DFT results

WC run on Pt2CuAl [P4/mmm, No. 123] finished: density of states within about 0.2 eV of the Fermi level = 0.186 states/eV per atom, mean Fermi velocity = 5.935 10⁵ m/s
r2SCAN run on Ti5V [P-62m, No. 189] finished: density of states within about 0.2 eV of the Fermi level = 1.372 states/eV per atom
BEEF-vdW run on HfVC [Pmn21] finished: density of states within about 0.2 eV of the Fermi level = 0.722 states/eV per atom
LDA run on AgGa2Zn5 [I4/mmm, No. 139] (remark: doubtful) finished: density of states within about 0.2 eV of the Fermi level = 0.284 states/eV per atom
PBEsol+SOC run on La2CrNiO6 [R-3, No. 148] finished: density of states within about 0.2 eV of the Fermi level = 0.594 states/eV per atom, largest spin moment on one atom = 2.071 μB, largest orbital moment on one atom, in size = 0.118 μB
HSE06 run on Fe2Co3Pt [P4mm, No. 99] (remark: doubtful: the cell isn't fully relaxed) finished: density of states within about 0.2 eV of the Fermi level = 0.449 states/eV per atom, spin polarisation near the Fermi level = -49.37 %, largest spin moment on one atom = 3.394 μB
LDA run on HfTi2InB [P4/mmm] finished: density of states within about 0.2 eV of the Fermi level = 0.709 states/eV per atom
OFR2 run on NiCo3 [Pm-3m, No. 221], on the lattice of MoCo3 finished: density of states within about 0.2 eV of the Fermi level = 1.018 states/eV per atom, mean Fermi velocity = 3.230 10⁵ m/s, spin polarisation near the Fermi level = -73.10 %, largest spin moment on one atom = 1.794 μB
PBEsol run on ZrNbTi2N4 [Pmm2, No. 25] finished: density of states within about 0.2 eV of the Fermi level = 0.437 states/eV per atom, shear modulus (Hill average) = 152.7 GPa, Young's modulus (Hill average) = 390.2 GPa, Poisson's ratio (Hill average) = 0.278, longitudinal speed of sound in a polycrystal = 8.524 km/s, transverse speed of sound in a polycrystal = 4.728 km/s
AM05+U run on YLaAl4 [F-43m], on the lattice of YScAl4 finished: density of states within about 0.2 eV of the Fermi level = 0.650 states/eV per atom
WC run on HfZr2C [Cmmm] finished: density of states within about 0.2 eV of the Fermi level = 0.605 states/eV per atom, mean Fermi velocity = 3.892 10⁵ m/s
r²SCAN+rVV10 run on Pt2NiCuAl2 [R3m, No. 160], +4.5% shear strain between [1-100] and [11-20] finished: density of states within about 0.2 eV of the Fermi level = 0.469 states/eV per atom, energy relative to the unstrained cell = 0.452 meV/atom, shear stress = 0.184 GPa
HSE06 run on Lu3GeS2 [P-3m1, No. 164] finished: density of states within about 0.2 eV of the Fermi level = 0.241 states/eV per atom
AM05 run on SrMnGe [P4/nmm], +2% uniaxial strain along [001], other dimensions held finished: density of states within about 0.2 eV of the Fermi level = 0.645 states/eV per atom, spin polarisation near the Fermi level = -34.77 %, largest spin moment on one atom = 2.257 μB; vs experiment: unstrained SrMnGe (P4/nmm): ordered moment = 3.29 μB (for Mn, at a low temperature, by neutron diffraction)
vdW-DF3-opt2 run on TaHfMoRh [P4mm, No. 99] finished: density of states within about 0.2 eV of the Fermi level = 0.514 states/eV per atom
WC run on LaAuGa6 [P4/mmm] finished: density of states within about 0.2 eV of the Fermi level = 0.278 states/eV per atom